First-principles data

We ran hybrid DFT (HSE06) on ordered Al$_{0.5}$Sc$_{0.5}$N (space group C2/m, No. 12) ((100) plane strained biaxially by -1.5%) and found that its calculated smallest direct gap is 2.329 eV. We ran hybrid DFT (HSE06) on BeZn$_4$SSe$_4$ (space group R3m, No. 160) and found that its calculated smallest direct gap is 2.716 eV, its hole mass (harmonic mean over directions) is 0.378 m_e, its shear modulus (Hill average) is 33.05 GPa, its Young's modulus (Hill average) is 85.22 GPa, its elastic constant C11 is 116.0 GPa and its elastic constant C12 is 44.65 GPa. When BaPBiO$_6$ (space group P312, No. 149) (in the unit cell of BaVBiO$_6$) is calculated with hybrid DFT (HSE06), the calculated smallest direct gap is 2.340 eV. When ordered Hf$_{0.5}$Ti$_{0.5}$O$_2$ (space group I4$_1$md, No. 109) ([001] axis strained uniaxially by +1.2%) is calculated with hybrid DFT (HSE06), the calculated smallest direct gap is 4.172 eV, the energy relative to the unstrained cell is 2.081 meV/atom and the uniaxial stress, positive in tension is 4.832 GPa. When zinc-blende CdS (+2% uniaxial deformation along [110], cell otherwise fixed) is calculated with hybrid DFT (HSE06), the calculated smallest direct gap is 1.817 eV. When unstrained CdS (zincblende, F-43m) is measured, the band gap is 2.4 eV (300 K, direct). When KIrSe$_2$ (space group R3m, No. 160) is calculated with hybrid DFT (HSE06), the calculated smallest direct gap is 2.080 eV and the hole mass (harmonic mean over directions) is 0.993 m_e. We ran GW (G₀W₀@HSE06) on ZrSnPtSe$_6$ (space group Cm, No. 8) and found that its calculated smallest direct gap is 1.727 eV. We ran DFT-PBEsol on Ca$_2$NCl (space group P6$_3$/mmc, No. 194) and found that its calculated smallest direct gap is 2.363 eV. When K$_2$CaSn$_2$S$_4$ (space group C2/m, No. 12) ((100) plane strained biaxially by +3.6%) is calculated with DFT (r2SCAN), the calculated smallest direct gap is 1.375 eV. When MgCd2Hg2Se5 (space group I-4m2) is calculated with hybrid DFT (HSE06), the calculated smallest direct gap is 0.980 eV. When Cu$_2$Al$_2$S$_3$Te (space group C2, No. 5) ((100) plane strained biaxially by +1.5%) is calculated with LDA+SOC, the calculated smallest direct gap is 1.066 eV. We ran hybrid DFT (HSE06) on GaAsO4 (space group I-4) and found that its calculated smallest direct gap is 5.911 eV. When wurtzite MgSe (space group P6$_3$mc, No. 186) is calculated with M06-2X, the calculated smallest direct gap is 5.801 eV. In the lab, MgSe (zinc blende, F-43m) shows a band gap of 4.05 eV (300 K). We ran DFT (r2SCAN) on zinc-blende AlAs (space group F$\bar{4}$3m, No. 216) ((111) plane strained biaxially by +1%) and found that its calculated smallest direct gap is 2.417 eV. In experiments on unstrained AlAs (cubic, F-43m), the smallest direct gap is 2.95 eV. When Hf2Pt2S2Te5Se (space group Cm) is calculated with hybrid DFT (HSE06) (remark: doubtful: it relaxed to a cell whose proportions differ from the given one's by over 8%), the calculated smallest direct gap is 0.233 eV. We ran DD-RSH-CAM on MgZrIrGa (space group F-43m) and found that its calculated smallest direct gap is 1.621 eV. We ran hybrid DFT (HSE06) on Mg$_6$S$_2$Te$_3$Se (space group P1, No. 1) and found that its calculated smallest direct gap is 3.118 eV. We ran hybrid DFT (HSE06) on orthorhombic perovskite MgTiO3 (space group Pnma) and found that its calculated smallest direct gap is 4.045 eV. Experiment gives MgTiO3 (geikielite, R-3) a band gap of 3.7 eV. We ran hybrid DFT (HSE06) on InAl4P3As2 (space group Imm2) (-3.6% biaxial strain in the (001) plane, other dimensions held) and found that its calculated smallest direct gap is 2.205 eV, its energy relative to the unstrained cell is 35.39 meV/atom and its mean in-plane stress, positive in tension is -7.566 GPa. When Cu$_2$ZnSiS$_4$ (space group Pmn2$_1$, No. 31) ((001) plane strained biaxially by +1.5%) is calculated with hybrid DFT (HSE06), the calculated smallest direct gap is 2.571 eV. When unstrained Cu2ZnSiS4 (wurtz-stannite, Pmn21) is measured, the smallest direct gap is 3.32 eV (300 K). When gamma-CsPbI$_3$ (space group Pnma, No. 62) ([100] axis strained uniaxially by -0.8%) is calculated with DFT-PBEsol, the calculated smallest direct gap is 2.416 eV. When ordered Ga$_{0.5}$Al$_{0.5}$N (space group P4/nmm, No. 129) ((001) plane strained biaxially by +0.8%) is calculated with sX-LDA, the calculated smallest direct gap is 3.065 eV. We ran DD-RSH-CAM on CsRbAg$_2$Se$_2$ (space group P4mm, No. 99) and found that its calculated smallest direct gap is 2.110 eV. When gamma-TeO$_2$ (shear strain of +3% between the [010] and [001] directions) is calculated with hybrid DFT (HSE06), the calculated smallest direct gap is 4.465 eV. Experiment gives unstrained TeO2 (alpha-TeO2 (paratellurite), P41212) a smallest direct gap of 3.79 eV (powder, diffuse reflectance spectroscopy). When CSi$_5$ (space group P2/m, No. 10) is calculated with revM11 (remark: doubtful), the calculated smallest direct gap is 1.083 eV. We ran DD-RSH-CAM on YTeBr (space group Pmmn, No. 59) ((001) plane strained biaxially by -1%) and found that its calculated smallest direct gap is 2.540 eV. We ran hybrid DFT (HSE06) on AgLiZnTe$_2$ (space group P3m1, No. 156) (in the unit cell of NaLiZnTe$_2$) and found that its calculated smallest direct gap is 1.445 eV. When K2PbHfTe4 (space group P2/m) (at 0.5 GPa) is calculated with hybrid DFT (HSE06), the calculated smallest direct gap is 0.974 eV. We ran DFT-PBEsol on RbPbTlBr6 (space group P312) and found that its calculated smallest direct gap is 1.631 eV. When YAl$_3$N$_4$ (space group I$\bar{4}$2m, No. 121) (in the unit cell of YGa$_3$N$_4$) is calculated with DFT (r2SCAN), the calculated smallest direct gap is 3.382 eV. We ran hybrid DFT (HSE06) on ordered RbCl$_{0.25}$Br$_{0.75}$ (space group Pm$\bar{3}$m, No. 221) (+2.4% uniaxial deformation along [110], cell otherwise fixed) and found that its calculated smallest direct gap is 5.442 eV, its energy relative to the unstrained cell is 1.537 meV/atom and its uniaxial stress, positive in tension is 0.488 GPa. We ran TASK on YAsO$_2$S (space group P3m1, No. 156) and found that its calculated smallest direct gap is 3.239 eV.